Computed values

When SnGeTe2 in R-3m (+3.6% biaxial strain in the (0001) plane, other dimensions held) is calculated with MACE-MPA-0 (machine-learned potential) (remark: without LO-TO splitting), the highest Γ-point phonon frequency is 132 1/cm.
We ran GGA-PBE on In$_2$GaAs$_3$ in Imm2, No. 44 (+1% biaxial strain in the (001) plane) (remark: without LO-TO splitting) and found that its highest Γ-point phonon frequency is 234 1/cm.
When Sn3Pb6Si in R3m is calculated with PET-OMAD-S (machine-learned potential) (remark: without LO-TO splitting), the highest Γ-point phonon frequency is 263 1/cm.
We ran GGA-PBEsol on a two-dimensional structure of PdPtSe$_2$S$_2$ (+2.25% uniaxial strain along a shortest lattice vector, other dimensions held) (remark: without LO-TO splitting) and found that its highest Γ-point phonon frequency is 417 1/cm.
When GaAlPN in Pmm2, No. 25 is calculated with LDA (remark: without LO-TO splitting), the highest Γ-point phonon frequency is 592 1/cm.
We ran PET-OMAD-S (machine-learned potential) on cubic LaAlO$_3$ (+1% uniaxial strain along [110]) (remark: without LO-TO splitting) and found that its highest Γ-point phonon frequency is 660 1/cm.
Experiment gives unstrained InAs (F-43m) a highest zone-centre phonon of 214.8 cm⁻¹. When rock-salt InAs in Fm-3m (-0.8% biaxial strain in the (111) plane) is calculated with r²SCAN (remark: without LO-TO splitting), the highest Γ-point phonon frequency is 119 1/cm.
When half-Heusler TaFeSb (+1% biaxial strain in the (001) plane) is calculated with GGA-PBEsol (remark: without LO-TO splitting), the highest Γ-point phonon frequency is 272 1/cm.